First-principles data

MgZnO2 in No. 115 (+2% biaxial strain in the (100) plane) was studied in SCAN, where its volume equals 12.0 Å³ per atom.
zincblende mercury telluride was studied in r2SCAN, where its formation energy equals -0.19 eV per atom. Experiment gives it a formation enthalpy of -7.6 kcal/mol (298 K).
HfSiC2 in No. 160 (-1.2% biaxial strain in the (0001) plane) was studied in MACE-MPA-0 (machine-learned potential), where its energy relative to the unstrained cell equals 3.055 meV/atom and its mean in-plane stress, positive in tension equals -3.102 GPa.
Within GW (G₀W₀@PBEsol), lead titanate (PbTiO3) in No. 99 (+2.25% biaxial strain in the (001) plane, other dimensions held) is found to have a computed band gap of 3.55 eV.
Al2PAs in No. 115 was studied in PET-OMAD-S (machine-learned potential), where its elastic constant C44 equals 50.36 GPa, its Poisson's ratio (Hill average) equals 0.283, its Vickers hardness (empirical estimate) equals 5.817 GPa, its longitudinal speed of sound in a polycrystal equals 6.445 km/s, its transverse speed of sound in a polycrystal equals 3.543 km/s and its elastic Debye temperature equals 422.0 K.
BaMg2Bi2 in No. 164 was studied in PET-OMAD-S (machine-learned potential), where its shear modulus (Hill average) equals 19.88 GPa, its Young's modulus (Hill average) equals 49.40 GPa, its elastic constant C11 equals 58.56 GPa, its elastic constant C12 equals 17.90 GPa, its elastic constant C13 equals 20.10 GPa and its elastic constant C33 equals 54.23 GPa.
Within PBEsol, HAlO2 in No. 31 (-1.5% biaxial strain in the (001) plane) is found to have a lattice constant a of 2.794 Å, a lattice constant b of 4.121 Å, a lattice constant c of 4.727 Å, a density of 3.661 g/cm³, a mean distance to the nearest neighbour of 1.350 Å and a shortest distance from Al to its first shell of neighbours of 1.869 Å. As measured, HAlO2 (Pmn21) has a = 2.832, b = 4.224, c = 4.713 Å (diffraction, on the paper's own axes). As measured, unstrained HAlO2 (δ, Pmn21) has a density of 3.533 g/cm³.
Within r2SCAN, δ-TiCu is found to have a volume of 14.0 Å³ per atom. In the lab, it shows a volume of 14.08 Å³/atom (diffraction).
L10 PtZn was studied in PBEsol+SOC, where its density of states within about 0.2 eV of the Fermi level equals 0.220 states/eV per atom and its mean Fermi velocity equals 10.84 10⁵ m/s.
B1 calcium telluride (-2% biaxial strain in the (111) plane) was studied in PBE+rVV10L, where its computed smallest direct gap equals 2.421 eV.
Within PET-MAD-S 1.6 (machine-learned potential), zincblende zinc sulfide (-1% uniaxial strain along [111]) is found to have a volume of 19.5 Å³ per atom. In the lab, unstrained ZnS (F-43m) shows a volume of 19.78 Å³/atom (diffraction).
Within r2SCAN, B1 hafnium carbide is found to have a density of states within about 0.2 eV of the Fermi level of 0.121 states/eV per atom.
ZrNbCN in No. 156 was studied in r2SCAN, where its volume equals 11.7 Å³ per atom.
AgMo in P4/nmm was studied in MS2, where its volume equals 16.3 Å³ per atom.
Within PBEsol, wurtzite cadmium telluride is found to have a volume of 34.2 Å³ per atom. In experiments on CdTe (F-43m), the volume is 34.01 Å³/atom (diffraction).
Within AM05, BAl2AsSb2 in I-4m2 (remark: doubtful: it includes the strain energy of another functional's geometry) is found to have a formation energy of 0.07 eV per atom.
Within SevenNet-l3i5 (machine-learned potential), 3C-silicon carbide is found to have a volume of 10.5 Å³ per atom. Experiment gives SiC (F-43m) a volume of 10.35 Å³/atom (diffraction).
Within PW91, Mo3NbN4 in No. 123 is found to have a density of states within about 0.2 eV of the Fermi level of 0.693 states/eV per atom.
Within PET-OMAD-S (machine-learned potential), B2 AuZn in No. 221 is found to have a volume of 15.3 Å³ per atom. When AuZn (Pm-3m) is measured, the volume is 15.48 Å³/atom (diffraction).
titanium (Ti) in No. 191 was studied in PET-OMAD-S (machine-learned potential), where its volume equals 16.5 Å³ per atom. In the lab, Ti (P63/mmc) shows a volume of 17.64 Å³/atom (diffraction).
Within PBEsol, Ge2Si in No. 141 is found to have a formation energy of 0.01 eV per atom.
Within PBE, TiAgGa2 in No. 123 is found to have a density of states within about 0.2 eV of the Fermi level of 0.463 states/eV per atom and a mean Fermi velocity of 4.751 10⁵ m/s.
Within PBEsol, NbMoN2 in Pmm2 (on the lattice of WMoN2) is found to have a mean distance to the nearest neighbour of 2.172 Å and a mean distance from the Nb site to its 6 nearest neighbours of 2.180 Å.
Li2O in Fm-3m was studied in PBEsol, where its Poisson's ratio (Hill average) equals 0.166, its longitudinal speed of sound in a polycrystal equals 9.380 km/s, its transverse speed of sound in a polycrystal equals 5.937 km/s and its elastic Debye temperature equals 970.8 K.
Within r2SCAN, CaF2-type PtGa2 (+2% biaxial strain in the (110) plane) is found to have a density of states within about 0.2 eV of the Fermi level of 0.359 states/eV per atom, a mean Fermi velocity of 10.94 10⁵ m/s, a Drude plasma energy (mean over directions) of 8.392 eV, a resistivity times mean free path, ρλ (mean over directions) of 8.181 10⁻¹⁶ Ω m² and a mean in-plane stress, positive in tension of 1.940 GPa.
Within PBEsol, Pd in Fm-3m (at 20 GPa) is found to have a density of states within about 0.2 eV of the Fermi level of 1.944 states/eV per atom, a mean Fermi velocity of 3.281 10⁵ m/s, a Drude plasma energy (mean over directions) of 8.130 eV and a resistivity times mean free path, ρλ (mean over directions) of 3.771 10⁻¹⁶ Ω m². When Pd (Fm-3m) at ambient pressure is measured, the plasma energy is 6.5 eV (crystalline, Drude fit).
cubic Laves phase YPt2 was studied in LDA, where its density of states within about 0.2 eV of the Fermi level equals 0.532 states/eV per atom.
CuAu-ordered AlGaAs2 in No. 115 was studied in PBE, where its highest zone-centre vibration of the computed cell equals 358.4 cm⁻¹ and its energy of mixing from GaAs and AlAs in the F-43m structure equals 2.971 meV/atom.
Within r2SCAN, Li8ICl7 in Fm-3m is found to have a density of 2.497 g/cm³, a mean distance to the nearest neighbour of 2.572 Å, a lattice constant a of 10.46 Å, a mean distance from Cl to its 6 nearest neighbours of 2.600 Å and a mean distance from I to its 6 nearest neighbours of 2.732 Å.
WC-type zirconium monotelluride (+1.2% uniaxial strain along [0001]) was studied in PBE (remark: doubtful), where its density of states within about 0.2 eV of the Fermi level equals 0.152 states/eV per atom.
rocksalt tin antimonide was studied in PW91, where its bulk modulus equals 53 GPa.
cesium tellurium iodide (Cs2TeI6) in No. 225 was studied in MACE-MPA-0 (machine-learned potential), where its volume equals 49.6 Å³ per atom.